We ran r2SCAN+rVV10 on CaInP12ON21 in #11 and found that its volume per atom is 10.7 Å3/atom.
When CsCdScSeS2 in #36 is calculated with DFT-HSE06, the volume per atom is 28.2 Å3/atom.
We ran DFT-r2SCAN on SrCa2GeS4 in #144 and found that its volume per atom is 24.3 Å3/atom.
We ran DFT-r2SCAN on La12NiBi6Se5 in C2/m and found that its volume per atom is 32.5 Å3/atom.
When strontium fluoroiodide in #166 is calculated with vdW-DF-cx, the volume per atom is 29.0 Å3/atom.
When Cu4TeSe in #156 is calculated with DFT-r2SCAN, the volume per atom is 18.2 Å3/atom.
We ran DFT-r2SCAN on Ni3CoTe8 in #12 and found that its volume per atom is 23.6 Å3/atom.
We ran DFT-r2SCAN on Sc2TeS in R-3m and found that its volume per atom is 21.3 Å3/atom.
When alpha-NaFeO2-type SrHfN2 is calculated with DFT-r2SCAN, the volume per atom is 14.3 Å3/atom.
We ran DFT-r2SCAN on Fe4Sb5Te3 in P1 and found that its volume per atom is 21.3 Å3/atom.
When CsTh2I5 in #2 is calculated with r2SCANh, the volume per atom is 45.3 Å3/atom.
When TiSn2O6 in Pnn2 is calculated with DFT-HSE06, the volume per atom is 11.5 Å3/atom.
We ran r2SCANh on lithium metavanadate in #14 and found that its volume per atom is 11.7 Å3/atom.
We ran r2SCAN+rVV10 on Ta7S12 in #162 and found that its volume per atom is 18.4 Å3/atom.
When GaNb7O12 in P1 is calculated with DFT-r2SCAN, the volume per atom is 11.3 Å3/atom.
When Pb2Cu2S2F3 in #129 is calculated with DFT-r2SCAN, the volume per atom is 17.4 Å3/atom.
We ran DFT-r2SCAN on GaZr2SbTe2 in #115 and found that its volume per atom is 23.2 Å3/atom.
When NaSi2P3 in #15 is calculated with DFT-r2SCAN, the volume per atom is 20.7 Å3/atom.
We ran r2SCAN+U+rVV10 on Ti4Ge7MoF32 in #1 and found that its volume per atom is 14.4 Å3/atom.
We ran r2SCAN+rVV10 on La5Al4Br4 in I4/mcm and found that its volume per atom is 26.6 Å3/atom. As measured, it has a volume of 26.61 Å³/atom (diffraction).
We ran r2SCAN+rVV10 on Y2Al2Si2As in #166 and found that its volume per atom is 21.2 Å3/atom.
When Ag2GeS3 in Cmc21 is calculated with DFT-HSE06, the volume per atom is 22.7 Å3/atom. Experiment gives Ag2GeS3 (Cmc21) a volume of 22.06 Å³/atom (diffraction).
When InSbO3 in #62 is calculated with HSE06+D3, the volume per atom is 13.8 Å3/atom.
When Hg3Zn2Be5Te10 in #122 is calculated with DFT-r2SCAN, the volume per atom is 27.1 Å3/atom.